Simulation summary

According to HSEsol+SOC, Co2S2SeSn in #12 has a theoretical E_gap of 0.0 eV.
At the DFT (r2SCAN) level, CoSb2W in #194 shows an average volume per atom of 18 A^3/atom.
According to DFT (r2SCAN), Al2O5Ti in #58 (+3% biaxial strain in the (010) plane, other dimensions held) has an average of the two in-plane principal stresses (tension taken as positive) of 9.885 GPa.
According to PET-OMat-S (machine-learned potential), MoN2Zr in #174 (remark: without LO-TO splitting) has a maximum zone-center phonon frequency (no LO-TO splitting) of 645 cm^-1.
At the mBEEF level, Mg2LaAs2 in P-3m1 (+4.5% biaxial strain in the (0001) plane) shows an average volume per atom of 25 A^3/atom.
At the DFT (r2SCAN) level, CoNi2Rh3Al6 in Pm shows a net magnetization of 0.1 Bohr magnetons per atom.
According to r2SCAN+SOC, V2WSi6 in C222 (+2% uniaxial strain along [001], other dimensions held) has a density of electronic states g(E) within roughly 0.2 eV on either side of the Fermi level of 0.470 states/eV per atom, a total energy per atom referenced to zero strain of 7.251 meV/atom and a σ (uniaxial, tension positive) of 8.556 GPa.
At the rev-vdW-DF2 level, AuClS2 in #20 (+0.5% uniaxial strain along [100]) (remark: doubtful) shows a harmonic mean of the directional hole effective masses of 0.795 m_0.
According to rSCAN, FeMn in #164 has a density of electronic states g(E) within roughly 0.2 eV on either side of the Fermi level of 1.028 states/eV per atom.
According to mBEEF, O4Sn2Ti in #135 (+3% uniaxial strain along [110], other dimensions held) has a harmonic mean of the directional hole effective masses of 0.962 m_0.
At the PET-OMat-S (machine-learned potential) level, Ni shows a bulk modulus of 207 GPa. As measured, it has a bulk modulus of 186 GPa.
At the DFT (PBEsol) level, CrMoMn2Rh12 in I4/mmm shows a theoretical E_gap of 0.0 eV.
According to DFT (PBEsol), Pb5S2SeTe2 in #107 (+1.6% biaxial strain in the (110) plane) has an average volume per atom of 31 A^3/atom.
According to r2SCAN+D3(BJ), C14H4Te12 in #2 (at 3 GPa) has an a of 6.515 Å, a b-axis length of 6.659 Å, a lattice constant c of 13.63 Å, a ρ of 5.197 g/cm3, a mean nearest-neighbour (NN) spacing of 1.572 Å and a minimum first-shell distance around H of 1.086 Å.
At the PET-MAD-S 1.6+D3(BJ) (machine-learned potential) level, C5N4 in #161 (+6.75% shear strain between [1-100] and [11-20]) shows a total energy per atom referenced to zero strain of 1.762 meV/atom and a shear stress component of 0.524 GPa.
According to MACE-MPA-0 (machine-learned potential), AuInNi2 in #216 has a C11 of 117.4 GPa, a C12 of 143.6 GPa and a C44 of 45.41 GPa.